Calculated properties

Formula  Space group  System  observed  Method  Remark  Result
Ga$_{2}$AlAs$_{3}$  Cmc2$_{1}$, no. 36  -  -  PET-OMAD-S (machine-learned potential)  without LO-TO splitting  ω$_{max}$(Γ) 353 1/cm
ordered Al$_{0.6}$Ga$_{0.4}$As$_{0.2}$Sb$_{0.8}$  Cm, no. 8  -  -  DFT-r2SCAN  -  Ga–neighbour distance averaged over the 4 closest atoms 2.624 angstrom; Al–neighbour distance averaged over the 4 closest atoms 2.633 angstrom
tetragonal ZrAl$_{3}$  -  tantalum atom occupying a zirconium lattice site, doped with 25% tantalum  -  DFT-PBE  -  average DOS within approximately ±0.4 eV of the Fermi level 0.285 states/eV per atom
CaFeOS  P6$_{3}$mc, no. 186  neutral vacancy on the iron sublattice, supercell size: 32 atoms  -  DFT-HSE06  not the ground state  cell spin magnetic moment 30 μ_B; largest local magnetic moment (spin contribution) 3.549 μ_B
calcite-type NiCO$_{3}$  -  -  ordered moment = 1.9 μB (for Ni, at 4.5 K, by neutron diffraction, on a powder)  DFT-HSE06  -  computed largest energy gap near the Fermi level 5.403 eV; computed E$_{LUMO}$ − E$_{HOMO}$ 5.403 eV; largest local magnetic moment (spin contribution) 1.734 μ_B
TaNbAs4  Cm  -  -  DFT-PBEsol  -  lowest optical phonon frequency at Γ (imaginary shown as negative) 128.0 1/cm
HfTaC$_{2}$  R$\bar{3}$m, no. 166  neutral hydrogen interstitial, supercell size: 28 atoms  -  DFT-PBEsol  -  largest host-atom relaxation distance 0.084 angstrom
BiPO4  Cmcm  (100) surface, 10.5 Å film  BiPO4 (P21/c): optical gap = 3.8 eV (from a Tauc plot for an indirect gap, at an unstated temperature, by diffuse reflectance, on a powder)  HSE06@PBE  -  computed E$_{g}$ 4.70 eV
alpha-ThSi2-type LaSi2  I41/amd  (100) surface, 6.5 Å film  -  DFT (LDA)  doubtful  average DOS within approximately ±0.2 eV of the Fermi level 0.653 states/eV per atom
CdMg2O3  I-4m2  Cu substituting for Mg, 25% Cu  -  DFT-PBE  -  cell spin magnetic moment 1 μ_B; largest local magnetic moment (spin contribution) 0.583 μ_B
CeO$_{2}$  I4$_{1}$/amd, no. 141  neutral vacancy on the cerium sublattice, supercell size: 30 atoms  -  DFT (LDA)  -  average outward displacement of the defect's nearest neighbors 0.255 angstrom; largest host-atom relaxation distance 0.398 angstrom
Pb$_{3}$S$_{2}$Se  Immm, no. 71  (010) face, 12.0 Å thick layer  -  DFT (LDA)  -  computed direct band gap 0.953 eV
ordered Sc$_{0.5}$Al$_{0.5}$N  P4/mmm, no. 123  (110) face, 17.2 Å thick layer  -  DFT-PBE  -  valence band maximum below the vacuum level 3.59 eV
6H-ZnS  -  (10$\bar{1}$0) face, 7.8 Å thick layer  -  PET-OMAD-S (machine-learned potential)  -  surface energy γ 0.86 J/m2
TiSnPtSe$_{6}$  Cm, no. 8  nanosheet, 3 layers thick  -  PBE+D3(BJ)  -  avg. NN distance r$_{NN}$ 2.547 angstrom; thickness excluding van der Waals radii 14.86 angstrom; mean layer spacing 5.786 angstrom
Ag$_{2}$Bi$_{2}$TeSCl$_{4}$  Amm2, no. 38  -  -  DFT-PBEsol  -  density 6.091 g/cm3; avg. NN distance r$_{NN}$ 2.671 angstrom; cell parameter a 8.714 angstrom; b lattice parameter 4.100 angstrom; c-axis length 14.27 angstrom; S–neighbour distance averaged over the 4 closest atoms 2.545 angstrom